At the DFT-PBE level, titanium dioxide(B) (C2/m) shows an average volume per atom of 12.2 A^3/atom. In the lab, TiO2 (P42/mnm) shows a volume of 10.39 Å³/atom (diffraction).
According to SevenNet-0 (machine-learned potential), hexagonal TiMn₂ (P6₃/mmc) (+2% equibiaxial strain in (0001)) has an average volume per atom of 12.9 A^3/atom. As measured, unstrained TiMn2 (P63/mmc) has a volume of 13.38 Å³/atom (diffraction).
According to DFT-r2SCAN, Ge11Sn3 (Cm) has an average volume per atom of 25.3 A^3/atom.
At the DFT (LDA) level, PtAl4 (C2/m) (at 10 GPa) shows an average volume per atom of 14.0 A^3/atom.
At the MEAM (force field) level, orthorhombic CrFeNi₂ (Pmmm) shows an average volume per atom of 11.4 A^3/atom.
According to MACE-MPA-0 (machine-learned potential), orthorhombic AlMo (Cmmm) has an average volume per atom of 15.3 A^3/atom.
According to optB88-vdW, 1T-hafnium diselenide (P3̄m1) has an average volume per atom of 25.7 A^3/atom.
At the DFT-r2SCAN level, monoclinic HgNI (P2₁/c) (P = 4 GPa) shows an average volume per atom of 27.3 A^3/atom.
According to DFT-PBEsol, monoclinic Nb₂TiVS₈ (Cm) (+1% equibiaxial strain in (001)) has an average volume per atom of 21.0 A^3/atom.
At the SevenNet-0 (machine-learned potential) level, trigonal Na₃ClI₂ (P3̄m1) shows an average volume per atom of 30.5 A^3/atom.
At the DFT-PBEsol level, ZrTi7N8 (P2/m) shows an average volume per atom of 9.6 A^3/atom.
According to DFT (LDA), monoclinic TiMoSe₂Te₂ (Pm) has an average volume per atom of 22.7 A^3/atom.